Simulation summary

* ordered AlAs0.5Sb0.5 (space group P1), neutral antisite As on the Sb sublattice (AsSb) (site 3 of 3), 24-atom cell, from the pure elements: LAK (remark: doubtful: it includes the strain energy of another functional's geometry) defect formation enthalpy ΔHf -0.99 eV
* NbW6 (space group C2/m), (110) surface, 13.2 Å film: PBEsol (remark: doubtful: it includes the strain energy of another functional's geometry) surface energy γ 3.91 J/m²
* Pb3C2Ge(11-20) (space group P3m1), 8.0 Å film: LDA (remark: doubtful: it includes the strain energy of another functional's geometry) surface energy γ 0.73 J/m²
* molybdenum phosphide (space group P3m1), Se atom occupying a P lattice site (SeP), 1 in 18: AM05 (remark: doubtful: it includes the strain energy of another functional's geometry) ΔE_sub 1.53 eV
* NbYN2S (space group P-6m2): PBEsol cell volume per atom 14.5 A^3/atom
* Y4Mg2Ge3Sb (space group Amm2): PBEsol enthalpy of formation -0.84 eV atom⁻¹
* VSiC2 (space group P63mc): LDA average DOS within approximately ±0.4 eV of the Fermi level 0.532 states/eV per atom
* ordered Hf0.5Zr0.5Ge0.5Si0.5O4 (space group I-4): PBE electron effective mass 1.52 m0
* In2AlP3 (space group Cc), (010) surface, 3.5 Å film: PBEsol calculated bandgap energy 2.13 eV
* SnCdSi2O6 (space group C2/c): HSE06@PBE calculated bandgap energy 4.13 eV
* Cu2SSe (space group P3m1): PBEsol cell volume per atom 17.5 A^3/atom
* Ga2AlLuO6 (space group Cm): MACE-MPA-0 (machine-learned potential) (remark: doubtful) cell volume per atom 11.7 A^3/atom
* Sn2Ge3SeTe4 (space group Cm), (010) surface, 6.3 Å film: HSE06 (remark: doubtful: the k-mesh, or the interpolation on it, may be too coarse) calculated bandgap energy 0.72 eV
* ordered Cs2Sb1.5As1.5 (space group Cm): LDA calculated bandgap energy 0.27 eV
* Zr4S5O3 (space group Pm): PBEsol (remark: doubtful) electron effective mass 0.76 m0
* L10 PdNi (space group P4/mmm): MEAM (force field) G_Hill 66.09 GPa, polycrystalline Young's modulus (Hill) 177.5 GPa, ν_VRH 0.343, longitudinal sound velocity vl (polycrystalline) 5.140 km/s, shear sound speed (polycrystalline) 2.515 km/s, Debye temperature ΘD from the average sound velocity 356.6 K
* ordered InSe0.5S0.5 (space group R3m): HSE06@PBE calculated bandgap energy 1.11 eV
* α-gallium nitride(10-10), 11.0 Å film: vdW-DF-cx ionization potential 5.71 eV [measured: GaN (P63mc): ionisation energy 7.5 eV (p-type; sum of electron affinity and band gap)]
* cadmium thioaluminate (space group I41/amd), Se atom occupying a S lattice site (SeS), 1 in 16: MACE-MPA-0 (machine-learned potential) ΔE_sub 0.41 eV
* Nb5CN4(001) (space group I4/m), 6.6 Å film: PBE surface energy γ 1.37 J/m²
* Ni2PdPtSi2 (space group P3m1): MACE-MPA-0 (machine-learned potential) (remark: without LO-TO splitting) maximum zone-center phonon frequency (no LO-TO splitting) 347 cm-1
* ordered MoS0.25Se1.75 (space group Cm), two-dimensional crystal, 1 layer: r²SCAN+D3(BJ) orientationally averaged effective hole mass (harmonic average) 0.598 m0
* tellurium-I(0001), 6.0 Å film: HSE03 calculated bandgap energy 0.75 eV [measured: Te (P3121): band gap 0.34 eV (at 10 K, by optical absorption, on a single crystal)]
* δ′-NbN (space group P63/mmc), (11-20) surface, 10.4 Å film: PBE surface energy γ 2.54 J/m²
* ordered ZnS0.75Se0.125Te0.125 (space group Cm): PBEsol cell length a 26.25 angstrom, lattice constant b 3.876 angstrom, lattice parameter c 6.703 angstrom, crystallographic density Dx 4.644 g/cc, mean nearest-neighbor separation 2.343 angstrom, lattice angle β of the conventional cell 104.8 degrees
* GaInO3 (space group R32): SevenNet-l3i5 (machine-learned potential) enthalpy of formation -1.65 eV atom⁻¹
* zinc-blende AlP (space group F-43m), (110) surface, 9.7 Å film: SCAN (remark: doubtful: it includes the strain energy of another functional's geometry) surface energy γ 1.07 J/m²
* AuRbIBr2 (space group P-1): HSEsol calculated bandgap energy 0.52 eV
* ordered Na0.25Li0.75H (space group Pm-3m): r2SCAN total (electronic + ionic) dielectric constant 22.2
* MnV(110) (space group Pm-3m), 4.1 Å film: MACE-MPA-0 (machine-learned potential) surface energy γ 2.54 J/m²
* BiSb3Se2Te4, two-dimensional crystal: HSEsol calculated largest energy gap near the Fermi level 1.002 eV, calculated HOMO-LUMO energy gap ΔEHL 1.002 eV
* ordered In0.25Al0.5Ga0.25As0.5Sb0.5 (space group Pm): LDA cell volume per atom 26.4 A^3/atom